| compound | space group | case | theory | result | experimental value |
|---|---|---|---|---|---|
| GeSiC3 | Cm, #8 | - | DFT-LDA | average DOS within approximately ±0.4 eV of the Fermi level 0.091 states/eV per atom | - |
| Pb3SnSe2Te2 | R3m, #160 | neutral tin-on-selenium antisite (next to 6 Pb), supercell size: 32 atoms | r2SCAN meta-GGA | mean outward relaxation of the nearest neighbours around the defect -0.007 Å; maximum change in position of a host atom 0.109 Å | - |
| InGa3N4 | Pmm2 | P substituting for N (next to 2 Ga and 2 In), 1 in 16 | B1WC | computed largest energy gap near the Fermi level 1.443 eV; computed E_LUMO − E_HOMO 1.443 eV | In0.25Ga0.75N (alloy, wurtzite, P63mc): band gap 2.71 eV (film, spectroscopic ellipsometry) |
| Al8P7As | Amm2 | neutral Al vacancy (site 5 of 6), 32-atom cell | HSE06 hybrid DFT | computed E_LUMO − E_HOMO 0.000 eV | - |